Computed values

In the lab, MgMnO3 (R-3) shows an ordered moment of 2.527 μB (for Mn, 3 K, powder neutron diffraction). When MgMnO3 ilmenite is calculated with r²SCAN, the largest on-site spin moment is 2.795 μ_B. We ran GGA-PBE on a (11-20) slab of Cd1 Mn1 Se1 Te1 [R3m, no. 160] (8.7 Å slab) (remark: not the ground state) and found that its largest on-site spin moment is 4.813 μ_B. When Ni-site Fe (3-fold site) in B6 Ni20 Sn3 [Fm-3m, no. 225] (1 out of 20) is calculated with GGA-PBEsol, the largest on-site spin moment is 0.005 μ_B. Experiment gives Cr2 Se4 Zn1 (Fd-3m) an ordered moment of 3 μB (for Cr, 4.2 K). We ran mBJ on Cr2 Se4 Zn1 [Fd-3m, no. 227] and found that its largest on-site spin moment is 2.856 μ_B. When the (001) surface of FeSiO3 [C2/c] (9.9 Å film) is calculated with LDA, the largest on-site spin moment is 3.736 μ_B. When InSi26C27 [F-43m] is calculated with GGA-PBE (remark: doubtful: the moment doesn't fit the electron count, so bands are partly filled on this k-mesh), the largest on-site spin moment is 0.114 μ_B. We ran GGA-PBEsol on La-site Sr in hexagonal lanthanum(III) oxide [P-3m1, no. 164] (Sr doping level: 16.7%) and found that its largest on-site spin moment is 0.150 μ_B. We ran r²SCAN on EuPbS2 [R-3m] and found that its largest on-site spin moment is 6.532 μ_B. When a neutral native Sc interstitial in La2 O6 Sc1 Y1 [Amm2, no. 38] (30 atoms per supercell) is calculated with GGA-PBEsol, the largest on-site spin moment is 0.383 μ_B. When VSn3O8 [Immm] is calculated with GGA-PBE, the largest on-site spin moment is 0.973 μ_B and the energy relative to the composition-weighted average of VO2 and SnO2 in their P42/mnm forms is 39.22 meV atom⁻¹. We ran GGA-PBE on a (100) slab of Gd1 Pd1 Ru1 Si2 [I-4m2, no. 119] (6.1 Å slab) and found that its largest on-site spin moment is 6.964 μ_B. When Bi2 Gd1 Pt2 Y1 [R3m, no. 160] is calculated with GGA-PBEsol, the largest on-site spin moment is 6.816 μ_B. We ran LDA on Co8 Nb2 Ni1 Ta1 [Pmm2, no. 25] and found that its largest on-site spin moment is 0.214 μ_B. When a neutral Sr vacancy in cubic strontium titanium oxide [Pm-3m, no. 221] (35 atoms per supercell) is calculated with r²SCAN, the largest on-site spin moment is 0.111 μ_B. We ran GGA-PBEsol on a neutral Ge vacancy (site 2 of 2) in Ge2 N8 Si1 Sn3 [Pm, no. 6] (28 atoms per supercell) (remark: doubtful) and found that its largest on-site spin moment is 0.727 μ_B. When Hf1 Nb1 O8 V1 Zr1 [I-4, no. 82] is calculated with r²SCAN, the largest on-site spin moment is 1.491 μ_B. As measured, NiO (Fm-3m) has an ordered moment of 1.77 μB (rocksalt (cubic), antiferromagnetic, for Ni). When NiO [Fm-3m] is calculated with r²SCAN (remark: not the ground state), the largest on-site spin moment is 1.700 μ_B. When cubic potassium hexafluorochromate(IV) [Fm-3m, no. 225] is calculated with GGA-PBE, the largest on-site spin moment is 1.991 μ_B. We ran LDA on a (010) slab of Cr1 Li2 O3 [Cc, no. 9] (8.4 Å slab) and found that its largest on-site spin moment is 2.631 μ_B. We ran GGA-PBEsol on Co1 Nb1 O6 Ta1 [Cm, no. 8] and found that its largest on-site spin moment is 2.435 μ_B. When a neutral Te-on-Mn antisite defect in Mn1 Te2 Zn1 [R3m, no. 160] (28 atoms per supercell) is calculated with HSEsol (remark: not the ground state), the largest on-site spin moment is 4.434 μ_B. We ran GGA-PBEsol on Se-site Bi (site 3 of 5) in a sheet of S1 Se5 Sn3 (1 out of 15) and found that its largest on-site spin moment is 0.162 μ_B. When VTaO4 [Pmma] is calculated with HSE03, the largest on-site spin moment is 1.789 μ_B. In the lab, NaCrS2 (R-3m) shows an ordered moment of 3 μB (O3-type layered, rhombohedral, for Cr, quoted experimental value). We ran BLYP on O3-type NaCrS2 [R-3m] and found that its largest on-site spin moment is 2.885 μ_B. We ran HSE on Mg1 Mn1 Mo2 N4 [P-3m1, no. 164] and found that its largest on-site spin moment is 3.764 μ_B. When In substituting for W in a sheet of WSeTe (1 in 12) is calculated with WC, the largest on-site spin moment is 0.160 μ_B. We ran LDA on Hf1 O4 V1 [P2_1, no. 4] and found that its largest on-site spin moment is 0.947 μ_B. When Eu1 La1 O8 V2 [I-4m2, no. 119] is calculated with HSE, the largest on-site spin moment is 5.921 μ_B. We ran GGA-PBEsol on O-site Cl in a sheet of yttrium oxyiodide (YOI) (1 out of 8) and found that its largest on-site spin moment is 0.099 μ_B. We ran GGA-PBEsol on Cl8 K6 Mn1 [Fm-3m, no. 225] and found that its largest on-site spin moment is 4.364 μ_B, its Poisson's ratio νH in the Hill approximation is 0.269, its longitudinal sound velocity vl (polycrystalline) is 3.876 km s⁻¹, its polycrystalline transverse sound velocity is 2.180 km s⁻¹ and its Debye characteristic temperature from elastic data is 229.9 K. When a neutral native Hf interstitial in Hf4 S16 Ti3 Zr1 [P-3m1, no. 164] (24 atoms per supercell) is calculated with r²SCAN+D3(BJ), the largest on-site spin moment is 0.000 μ_B. When Bi2 Fe1 O6 Sc1 [R3, no. 146] is calculated with GGA-PBE (remark: not the ground state), the largest on-site spin moment is 3.950 μ_B.